At the r²SCAN level, Al7Ti (space group P2/m) shows a lattice parameter along the a axis of 4.926 Å, a lattice constant b of 2.858 Å and a cell length c of 9.205 Å.
At the HSE03 level, a cadmium-for-aluminum substitution (next to 6 Ni) in AlCuNiZr (space group P-3m1) (1-in-8 replacement) shows a D(E) averaged from about 0.4 eV below to about 0.4 eV above E_F of 0.476 states/eV per atom.
According to HSEsol, Ge substituting for As in a sheet of AsP (12.5% Ge) has an IP of 5.82 eV.
In the lab, bulk SrTiN2 (P4/nmm) shows a band gap of 1.63 eV (polycrystal, optical absorption edge). At the HSE06 level, the (100) surface of SrTiN2 (space group P4/nmm) (17.3 Å film) shows a calculated E_gap of 2.26 eV.